hybrid DFT (HSE06) predicts that Hg2CdZnS4 (I-4) has a theoretical energy gap of 1.45 eV. hybrid DFT (HSE06) gives Ag2SiS3 (Cmc21) a theoretical energy gap of 2.31 eV. r2SCANh gives Lu7ScTa8O32 (C2) a theoretical energy gap of 5.67 eV. DFT (r2SCAN) predicts that In31GeN32 (Pm-3m) has a theoretical energy gap of 0.00 eV. r2SCAN+rVV10 gives Sc4GeTe3 (Pm-3m) a theoretical energy gap of 0.00 eV. r2SCANh gives SrGeSe2 (Pmc21) a theoretical energy gap of 1.30 eV. hybrid DFT (HSE06) predicts that Tl4Mg3F10 (I4/mmm) has a theoretical energy gap of 4.64 eV. hybrid DFT (HSE06) predicts that hexagonal WSi2 (P6222) has a theoretical energy gap of 0.43 eV. Experimentally, WSi2 (hexagonal, P6222) has a band gap of 0.4 eV (film, from temperature dependence of resistivity, resistivity versus temperature). r2SCANh gives Ag15CuAl16Se8S24 (P1) a theoretical energy gap of 2.74 eV. hybrid DFT (HSE06) gives Ba2ZnO3 (Pnma) a theoretical energy gap of 4.02 eV. DFT (r2SCAN) gives Mg6AgGa3 (P21/m) a theoretical energy gap of 0.00 eV. HSE06+D3 gives Na3Ca3AlSb4 (P63mc) a theoretical energy gap of 0.85 eV. hybrid DFT (HSE06) gives 12R-PbI2 (R-3m) a theoretical energy gap of 2.95 eV. In the lab, PbI2 (hexagonal, P-3m1) shows a band gap of 2.3 eV (300 K, direct). hybrid DFT (HSE06) predicts that LaYSe3 (Cmcm) has a theoretical energy gap of 1.21 eV. hybrid DFT (HSE06) predicts that Ca2TaMoO6 (P21/m) has a theoretical energy gap of 2.24 eV. hybrid DFT (HSE06) gives MgAl2Se2S2 (R-3m) a theoretical energy gap of 1.82 eV. hybrid DFT (HSE06) gives In2AlAs3 (I-4m2) a theoretical energy gap of 1.05 eV. G0W0 with spin-orbit coupling gives RbZnAuS2 (Cmme) a theoretical energy gap of 2.97 eV. hybrid DFT (HSE06) predicts that LiNbN2 (Pnma) has a theoretical energy gap of 2.01 eV. hybrid DFT (HSE06) predicts that Ga7AlAs8 (F-43m) has a theoretical energy gap of 1.41 eV. DD-r2SCANH with spin-orbit coupling gives SrTiN2 (P4/nmm) a theoretical energy gap of 2.09 eV. When SrTiN2 (P4/nmm) is measured, the band gap is 1.63 eV (polycrystal, optical absorption edge). hybrid DFT (HSE06) gives Hf2TlN (P63/mmc) a theoretical energy gap of 0.00 eV. HSE06 with spin-orbit coupling gives GaAlSb2 (R3m) a theoretical energy gap of 0.82 eV. G0W0 with spin-orbit coupling gives BiSbS3 (Pnma) a theoretical energy gap of 1.66 eV. DFT (r2SCAN) predicts that NaSr2Ge3O8(OH) (P-1) has a theoretical energy gap of 4.09 eV. DFT (r2SCAN) predicts that LaAgF4 (P-6) has a theoretical energy gap of 3.34 eV. DFT (r2SCAN) gives Zr2Cd (I4/mmm) a theoretical energy gap of 0.00 eV. r2SCAN+rVV10 gives CsSbSe2 (P21/c) a theoretical energy gap of 1.53 eV. hybrid DFT (HSE06) gives Ag2HgGeSe2S2 (Pc) a theoretical energy gap of 1.25 eV. DD-r2SCANH with spin-orbit coupling gives MgZnS2 (P-4m2) a theoretical energy gap of 4.66 eV. hybrid DFT (HSE06) gives MnTaO4 (P-1) a theoretical energy gap of 2.99 eV. hybrid DFT (HSE06) gives CdAsP (C2) a theoretical energy gap of 1.21 eV.